(11-20)-oriented hexagonal ordered In1.5Al0.5O3 surface in P-6m2, 3.4 Å thick / HSE06 / calculated band gap: 3.22 eV
SrGe2O5 in P-1 / DSH / calculated band gap: 5.73 eV
TiRhPtAu in I-4m2, (100) surface, 5.9 Å film / r²SCAN+SOC / calculated band gap: 0.00 eV
tetragonal ordered Cd0.2Zn0.8Se0.8Te0.2 in I-4m2 / HSE06 / calculated band gap: 1.87 eV
monoclinic Nb22TiTa in C2/m / r2SCAN / calculated band gap: 0.00 eV
tetragonal RhLaMgGe2 in I-4m2 / HSEsol / calculated band gap: 0.00 eV
PtCu3 in Pm-3m, (311) surface, 5.5 Å film / PBEsol / calculated band gap: 0.00 eV; vs measured: bulk PtCu3 (ordered L1_2, Pm-3m): band gap 0 eV (metallic, no gap)
orthorhombic MnCuCs2I3Cl3 in Fmm2 / HSE06 / calculated band gap: 0.97 eV
Cd2Zn3S3Se2 in Imm2, (100) surface, 6.0 Å film / HSE06 / calculated band gap: 2.68 eV
Nb3CrAl2C2 in P3m1, (11-20) surface, 7.6 Å film / PBEsol / calculated band gap: 0.00 eV
(010)-oriented orthorhombic InMoO4 surface in Cmmm, 13.6 Å thick / vdW-DF-C09 / calculated band gap: 0.00 eV
(100)-oriented tetragonal ordered In0.6Al0.4Sb surface in I-4m2, 9.0 Å thick / HSE06 / calculated band gap: 1.25 eV
Au2O3 in Fdd2 / HSE06 / calculated band gap: 2.55 eV
(110)-oriented cubic AlNiCoTa surface in F-43m, 6.3 Å thick / HISS / calculated band gap: 0.00 eV
monoclinic BiBaSb in C2/c / HSE06 / calculated band gap: 0.00 eV
rhombohedral Bi2BaO4 in R-3m, two-dimensional crystal, 3-layer slab / rVV10 / calculated band gap: 2.25 eV
CsNa2Li3Bi2 in P3m1 / PBEsol+SOC / calculated band gap: 0.00 eV
zircon-type ScVO4 in I41/amd, (110) surface, 7.2 Å film / HISS / calculated band gap: 4.73 eV; vs measured: bulk ScVO4 (I41/amd): optical gap 3.49 eV (77 K, lowest band of the luminescence excitation spectrum)
(110)-oriented cubic neptunium monotelluride surface in Fm-3m, 10.8 Å thick / r2SCAN / calculated band gap: 0.00 eV
(010)-oriented monoclinic ordered Sc2S2.5Se0.5 surface in C2/m, 3.7 Å thick / N12-SX / calculated band gap: 2.69 eV
(110)-oriented tetragonal IrTa surface in P4/mmm, 6.0 Å thick / mBEEF / calculated band gap: 0.00 eV
(110)-oriented monoclinic NiY2F8 surface in C2/m, 11.0 Å thick / HSEsol / calculated band gap: 5.99 eV
NiCu3 in Pmmn, (001) surface, 12.9 Å film / HSE12s / calculated band gap: 0.00 eV; vs measured: bulk Cu0.75Ni0.25 (alloy, Fm-3m): band gap 0 eV (metallic, no gap)
monoclinic VMoSe4 in Pm, two-dimensional crystal, 2-layer slab / TM / calculated band gap: 0.00 eV